Computed values

A (111) slab of alpha-AuTi3 (9.3 Å thick layer) was studied in r²SCAN, where its E_vac − EF equals 4.32 eV.

A film, in (110) orientation, of CoFe (thickness ≈ 10 Å, Mo substituted for the outermost Fe) was studied in PBE, where its E_vac − EF equals 4.54 eV.

Within PBEsol, a (11-20) slab of IrRu (space group #187) (8.1 Å thick layer) is found to have an E_vac − EF of 4.86 eV.

Within r²SCAN, a (10-11) slab of trigonal tellurium (space group #152) (8.4 Å thick layer) is found to have an E_vac − EF of 5.46 eV. Experiment gives Te (P3121) a work function of 4.8 eV (photoelectric).

A (001) slab of MoSi2-type AlAu2 (8.8 Å thick layer) was studied in PBEsol, where its E_vac − EF equals 4.82 eV.

Within revPBE+D3(BJ), a (001) slab of monteponite (cadmium monoxide) (7.0 Å thick layer) (remark: doubtful) is found to have an E_vac − EF of 4.58 eV.

A film, in (0001) orientation, of vanadium disilicide (ca. 11 Å thick) was studied in LDA (remark: doubtful), where its E_vac − EF equals 4.39 eV.

Within PBEsol, a (001) slab of CoRu (space group #63) (5.9 Å thick layer) is found to have an E_vac − EF of 5.18 eV.

A (100) slab of C3NbTa2 (space group #12) (13.3 Å thick layer) was studied in optB88-vdW, where its E_vac − EF equals 3.86 eV.

Within RPBE, a (10-10) slab of AuCuSn2 (space group #164) (14.7 Å thick layer) is found to have an E_vac − EF of 3.91 eV.

Within PBE, the (100) surface of WMoSi4 (space group Cmmm) (6.8 Å film) is found to have an E_vac − EF of 4.25 eV.

Within PBE, a (10-10) slab of Be2GaTi3 (space group #164) (14.6 Å thick layer) is found to have an E_vac − EF of 3.53 eV.

A (11-20) slab of N2TaW (space group #156) (6.0 Å thick layer) was studied in LDA, where its E_vac − EF equals 4.17 eV.

The (100) surface of TiNbO4 (space group Cmmm) (9.9 Å film) was studied in PBE, where its E_vac − EF equals 4.79 eV.

Within PBEsol, a (010) slab of O4RuTi (space group #65) (9.9 Å thick layer) is found to have an E_vac − EF of 5.51 eV.

A (11-20) slab of BaPtSb (space group #187) (11.3 Å thick layer) was studied in PBEsol, where its E_vac − EF equals 3.57 eV.

A (110) slab of AlCo2Nb (space group #123) (7.9 Å thick layer) was studied in r²SCAN, where its E_vac − EF equals 4.49 eV.

A (100) slab of yttrium nickel borocarbide (space group #139) (7.0 Å thick layer) was studied in r²SCAN, where its E_vac − EF equals 4.06 eV.

A (10-10) slab of hexagonal CaLi2 (10.6 Å thick layer) was studied in r²SCAN, where its E_vac − EF equals 2.81 eV.

Within PBEsol, a film, in (101) orientation, of ditantalum silicide (thickness ≈ 10 Å, Ni substituted for the outermost Si) is found to have an E_vac − EF of 4.38 eV.

A (001) slab of Ni3Sb2Sn2 (space group #12) (5.1 Å thick layer) was studied in LDA, where its E_vac − EF equals 4.46 eV.

A (111) slab of fcc elemental ruthenium (4.3 Å thick layer) was studied in PBEsol, where its E_vac − EF equals 5.17 eV. In the lab, Ru (hcp, P63/mmc) shows a work function of 4.71 eV (298 K).

Within LDA, a (111) slab of L12 Ni3Pt (4.2 Å thick layer) is found to have an E_vac − EF of 5.29 eV.

The (110) surface of rock-salt InP (space group Fm-3m) (3.9 Å film) was studied in PBEsol, where its E_vac − EF equals 4.72 eV. Experiment gives InP (F-43m) a work function of 4.65 eV ((110) face).